Calculated properties

Formula, Symmetry, Case, measured, Method, Result
orthorhombic La2Eu2C2Cl5, Immm, -, -, r2SCAN+rVV10, bulk modulus 47 GPa
triclinic Na2Mn(SO4)F2, P-1, element: Na, -, DFT-r2SCAN, "mean binding energy of the Na 4.03 eV per atom; mean voltage for removing all the Na 4.03 V; swelling with the Na, against the emptied crystal 22.8 %; energy above rivals with all the Na removed 35 meV per atom; specific energy as a cathode for Na 918 Wh/kg"
triclinic MgMnV2O6, P1, -, -, r2SCAN+U, largest atomic moment 4.05 μB; magnetisation 0.79 T; lead of parallel spins over the best other order 5 meV per magnetic atom
tetragonal Na2LiPb, P4/nmm, -, -, DFT-r2SCAN, density 4.33 g/cm³; energy above competing phases 20 meV/atom; cohesive energy 1.90 eV/atom; states at Fermi level 0.44 per eV per atom
Tl2BaSnTe4, I-42m, -, -, r2SCAN+rVV10, density 6.95 g/cm³; cohesive energy 3.32 eV/atom
cubic SrF2, Fm-3m, -, density = 4.24 g/cm³ (fluorite), r2SCAN0, computed least direct gap 10.31 eV; density 4.35 g/cm³; energy above competing phases -963 meV/atom
SiPN3, Cm, -, -, DFT-r2SCAN, density 3.04 g/cm³; energy above competing phases 59 meV/atom; cohesive energy 5.25 eV/atom
cubic NaBa4Bi3O12, Im-3m, -, -, DFT-r2SCAN, density 7.36 g/cm³; energy above competing phases -35 meV/atom; cohesive energy 4.50 eV/atom
D022 VPd3, I4/mmm, -, volume = 14.34 Å³/atom (diffraction), DFT-r2SCAN, volume 14.5 Å³/atom
tetragonal RbAl2PS6, I422, -, -, DFT-r2SCAN, net magnetic moment 0.00 μB/atom
CsAu3S2, P-3m1, -, -, DFT-HSE06, computed band gap 2.87 eV
monoclinic Ge2N2ICl, Pc, -, -, rev-vdW-DF2, computed band gap 2.00 eV
tetragonal Ti2ON, I41/amd, -, -, DFT-r2SCAN, density 5.42 g/cm³; energy above competing phases 103 meV/atom; cohesive energy 6.52 eV/atom; states at Fermi level 0.63 per eV per atom
tetragonal VIr3, I4/mmm, -, -, DFT-PBE, density 18.47 g/cm³; energy above competing phases 59 meV/atom; cohesive energy 7.30 eV/atom; states at Fermi level 0.65 per eV per atom
tetragonal Zr4Ru5Rh2As6, I-4m2, -, -, DFT-PBE, net magnetic moment 0.00 μB/atom
triclinic BaBeSi2O6, P1, -, -, DFT-HSE06, computed least direct gap 6.89 eV
rhombohedral Ca3ScSb3, R3c, -, -, r2SCAN+rVV10, density 4.47 g/cm³; cohesive energy 3.97 eV/atom
monoclinic Cs2P4O11, C2, -, -, DFT-r2SCAN, formation energy -2.33 eV/atom
monoclinic LiY2FeO6, P21/c, -, -, DFT-PBE, computed least direct gap 1.07 eV
Cs2MgSn3Ge, R3m, -, -, DFT-r2SCAN, net magnetic moment 0.00 μB/atom
monoclinic Mn3B10, C2/m, "double counting: fixed, kelvin: 600", -, PBEsol+DMFT at 600 K with a fixed double counting, "magnetic ions' share of the states at the poorer edge of the gap by DMFT, taken as 0 if there is no gap or a wide band sets it 0.0 %; mean lasting moment of the Mn atoms by DMFT 0.3 μB"
triclinic LaCoO3, P-1, "double counting: fixed, kelvin: 1200", "LaCoO3 (perovskite, R-3c): band gap = 0.8 eV (approximate value)", "PBEsol+DMFT at 1200 K with a fixed double counting, paramagnetic", paramagnet's gap by DMFT 0.0 eV; paramagnet's largest lasting local moment along one axis by DMFT 2.2 μB; largest instantaneous local moment along one axis by DMFT 2.42 μB
tetragonal Li4NiPtSb2, I-42d, -, -, DFT-r2SCAN, volume 14.9 Å³/atom
orthorhombic TiFeH, Pmma, non-spin-polarized, -, DFT-r2SCAN, bulk modulus 199 GPa
α-WB, I41/amd, -, "density = 16 g/cm³ (tetragonal, X-ray density)", DFT-r2SCAN, density 15.58 g/cm³; energy above competing phases -59 meV/atom; states at Fermi level 0.29 per eV per atom
LuHfNS2, P21/c, -, -, DFT-HSE06, volume 17.7 Å³/atom
tetragonal Ta2FeB2, P4/mbm, -, -, "PBEsol+DMFT at 600 K with a fixed double counting, paramagnetic", paramagnet's gap by DMFT 0.0 eV; largest instantaneous local moment along one axis by DMFT 2.14 μB; paramagnet's largest lasting local moment along one axis by DMFT 1.6 μB
1T-LiTiSe2, -, -, -, DFT-HSE06, computed band gap 1.12 eV
trigonal Ga5Al(BO3)6, P-3, -, -, DFT-r2SCAN, volume 8.5 Å³/atom
simmonsite Na2LiAlF6, -, -, -, DFT-r2SCAN, bulk modulus 66 GPa
rhombohedral PbO, R3m, -, "PbO (phase not stated): cohesive energy = 662 kJ/mol, or 3.43 eV per atom (heats of formation); PbO (red, tetragonal (litharge), P4/nmm): density = 9.35 g/cm³ (303 K, X-ray)", r2SCAN+rVV10, density 10.10 g/cm³; energy above competing phases 200 meV/atom; cohesive energy 4.05 eV/atom
tetragonal Na2PbI4, I4/mmm, -, -, r2SCAN+rVV10, density 4.81 g/cm³; energy above competing phases 25 meV/atom; cohesive energy 2.73 eV/atom